[DFT-PBEsol] BaMg2InGa in Fmm2: density of states within about 0.4 eV of the Fermi level = 0.557 states/eV per atom
[DFT-PBEsol] stannite BeCu2SnSe4 (remark: without LO-TO splitting): top optical phonon = 509 cm⁻¹
[PET-OMat-S (machine-learned potential)] orthorhombic MoAlO4 in Cmmm, on the lattice of MoInO4: lowest optical phonon at the zone centre (negative if imaginary) = -188.8 cm⁻¹
[MACE-MPA-0 (machine-learned potential)] tetragonal Cu2HgSnTe4 in I-42m, +1.5% shear strain between [110] and [001]: lowest optical phonon at the zone centre (negative if imaginary) = 38.73 cm⁻¹
[PET-OMAD-S (machine-learned potential)] CaPN in P21/m: energy of formation = -0.97 eV per atom
[rev-vdW-DF2] monoclinic Ba6S5Te in C2/m: calculated band gap = 1.98 eV
[r²SCAN+D3(BJ)] orthorhombic ordered ZrBr2.5Cl0.5 in Amm2: energy of formation = -1.85 eV per atom
[HSEsol] NiSnF6 in R-3, at 10 GPa (remark: without LO-TO splitting): top optical phonon = 661 cm⁻¹
[DFT-PBEsol] orthorhombic AuCrO2 in Cmcm: energy of formation = -1.29 eV per atom
[PET-MAD-S 1.6 (machine-learned potential)] rhombohedral Hg2Zn3STe4 in R3m: lowest optical phonon at the zone centre (negative if imaginary) = 18.91 cm⁻¹
[PBEsol+DMFT] trigonal CuPdAu7 in P312: largest lasting moment of a d shell in the paramagnet = 0.012 μB, largest instantaneous moment of a d shell = 0.603 μB, mass enhancement of the quasiparticles = 1.005
[WC] rhombohedral CaPdAuZn in R3m: density of states within about 0.2 eV of the Fermi level = 0.360 states/eV per atom, mean Fermi velocity = 8.022 10⁵ m/s
[MS0] tetragonal Ag2CdGeTe4 in I-42m: volume = 31.5 Å³ per atom
[DFT-PBEsol] Sc3Se2SF3 in R32: elastic Debye temperature = 406.4 K
[MACE-MPA-0 (machine-learned potential)] monoclinic CuRuCo4Ni4 in P2/m: energy of formation = 0.09 eV per atom
[DFT-r2SCAN] rutile-type IrO2, -2% uniaxial strain along [110]: density of states within about 0.2 eV of the Fermi level = 0.467 states/eV per atom, Drude plasma energy (mean over directions) = 3.900 eV, resistivity times mean free path, ρλ (mean over directions) = 12.12 10⁻¹⁶ Ω m², energy relative to the unstrained cell = 6.543 meV/atom, uniaxial stress, positive in tension = -10.16 GPa
[SOGGA11] monoclinic Hf3SnS8 in P2: energy of formation = -1.09 eV per atom
[DFT-r2SCAN] tetragonal Ag2CuTaTe4 in P-42m, at 3 GPa: change in volume = -9.507 %
[DFT-r2SCAN] orthorhombic Sc5YN6 in Pmmm: volume = 12.0 Å³ per atom
[PET-OMat-S (machine-learned potential)] Al5N2P2Sb in R3m, on the lattice of Ga5N2P2Sb (remark: without LO-TO splitting): top optical phonon = 680 cm⁻¹
[AM05] trigonal Al2WO6 in P-31m, -1.2% biaxial strain in the (0001) plane: calculated smallest direct gap = 2.942 eV
[PET-OMAD-S+D3(BJ) (machine-learned potential)] orthorhombic Ca2CdSbBi in Cmc21: lowest optical phonon at the zone centre (negative if imaginary) = 41.20 cm⁻¹, mean lattice thermal conductivity at 300 K = 1.082 W/(m K), mean lattice thermal conductivity at 300 K with a single isotope of each element = 1.088 W/(m K)
[r²SCAN+D3(BJ)+SOC] tetragonal HfTaNbC3 in I4mm: density of states within about 0.2 eV of the Fermi level = 0.299 states/eV per atom
[DFT-HSE06] HfTi3N2 in Imma: volume = 12.9 Å³ per atom
[DFT (LDA)] orthorhombic Ga5As3Se3 in Pmm2: calculated band gap = 0.28 eV [measured: Ga2.5As1.5Se1.5 (alloy, sphalerite, F-43m): band gap = 1.6 eV (conductivity and Hall vs temperature)]
[HSE06+D3(BJ)] trigonal Ti2Sn3S7Se3 in P3m1, -0.75% uniaxial strain along [11-20]: calculated band gap = 0.63 eV
[DFT-PBEsol] RbCrS2 in R3m, +2% biaxial strain in the (10-10) plane: volume = 21.3 Å³ per atom
[DSH] cubic Li3VO4 in P-43m: calculated band gap = 7.66 eV [measured: Li3VO4 (Pmn21): optical gap = 3.87 eV (single crystal, UV-visible transmission edge)]
[DFT-PBEsol] orthorhombic Mg2Cd2ZnSe5 in Imm2: hole mass (harmonic mean over directions) = 0.328 m_e, shear modulus (Hill average) = 16.84 GPa, Young's modulus (Hill average) = 45.62 GPa, Poisson's ratio (Hill average) = 0.354, longitudinal speed of sound in a polycrystal = 3.999 km/s
[PET-OMat-S (machine-learned potential)] HP-Bi2O3, +0.8% biaxial strain in the (0001) plane: energy relative to the unstrained cell = 0.534 meV/atom, mean in-plane stress, positive in tension = 0.623 GPa
[r²SCAN+D3(BJ)] triclinic YZr4O9 in P1, at 5 GPa: density of states within about 0.4 eV of the Fermi level = 0.289 states/eV per atom
[DFT-PBEsol] hexagonal Sr2Cu2SiGe in P-6m2: bulk modulus = 61 GPa